DFT results

Compound; Symmetry; Case; expt.; Functional; Remark; Result
wurtzite beryllium telluride; -; point defect N_{Te}, Δμ at the growth limit of lowest defect ΔH_f; -; r²SCAN with HSE06 band edges; -; defect formation energy at mid-gap 1.59 eV
RbSb₂Po₄; #2; point defect v_{Rb}; -; r²SCAN+rVV10 with HSE06 band edges; -; "(-/0) level relative to the valence band maximum 0.00 eV; (-/0) level's depth below the conduction band minimum 0.51 eV"
Ti₄N₅(110); #87; N termination above Ti; -; r²SCAN; -; work function 3.73 eV
PtSbS; #198; -; band gap = 0 eV (a metal, no gap); r²SCAN; -; calculated bandgap 0.00 eV
RuMn₃Sc₂(001); #12; half a layer of Ru termination above Sc; -; r²SCAN; -; work function 3.12 eV
ordered Ga₀.₅Al₀.₅P; #115; point defect Mg_{Ga}; -; r²SCAN with HSE06 band edges; -; "(-/0) level relative to the valence band maximum 0.06 eV; (-/0) level's depth below the conduction band minimum 2.23 eV"
ordered Cd₀.₅Zn₀.₅GeP₂; #82; -; -; r²SCAN with HSE06 band edges; -; "p-type doping limit above the VBM 0.15 eV; n-type doping limit below the CBM 0.24 eV"
cesium iodate (CsIO₃); #160; (112̄0) face, O termination above CsIO; -; r²SCAN; -; direction-averaged surface stress (tensile positive) 0.0 N/m
Rh₃Pa₃Sb₄; #220; point defect N_{Sb}, Δμ at the growth limit of lowest defect ΔH_f; -; r²SCAN with HSE06 band edges; -; defect formation energy at mid-gap 3.49 eV
ZrMg₄N₄; #2; point defect Ce_{Zr}, Δμ at the growth limit of lowest defect ΔH_f; -; r²SCAN with HSE06 band edges; -; "formation energy at the VBM for charge state +3 -0.94 eV; formation energy at the VBM for charge state +1 -0.47 eV; formation energy at the VBM for charge state 0 0.30 eV; formation energy at the VBM for charge state -1 2.99 eV"
Ni₂LuSi₂(001); #139; half a layer of Lu termination above Si; -; r²SCAN; -; work function 3.09 eV
Ag2HgSiSe2S2; C2; (100) surface, ending in half a plane of Ag over Se, from the bulk band edges; -; r²SCAN; -; electron affinity 4.47 eV
ZnInCrS4; Imma; (121) surface, ending in half a plane of S over half a plane of Cr, half a plane of S and S; -; r²SCAN; -; γ_surf 0.62 J/m²
MgB(101̄1); #166; B termination above B; -; r²SCAN; -; work function 4.20 eV
GaPoBr; P21/c; interstitial Po; -; r²SCAN+rVV10 with HSE06 band edges; further charges may be stable; "E_ZPL (electron capture, initial charge +2) 1.31 eV; lattice reorganization energy λ (e⁻ capture, initial q = +2) 0.46 eV; mean phonon energy E_ph for capture of an electron by the +2 charge state 10 meV; lower bound on the Huang–Rhys factor S for electron capture in charge state +2 44.7; classical barrier for nonradiative electron capture in the +2 charge state 0.40 eV; PL peak position for radiative electron capture by the +2 charge state 0.85 eV"
beta-gallium oxide; -; nearest-neighbor v_{Ga}–Be_{Ga} pair; -; r²SCAN; "Be_Ga–v_Ga can rearrange into a lower defect; v_Ga can rearrange into a lower defect"; E_b (Be_{Ga}′ + v_{Ga}′ ⇌ (Be_{Ga}–v_{Ga})′′, energy released on pairing) -0.11 eV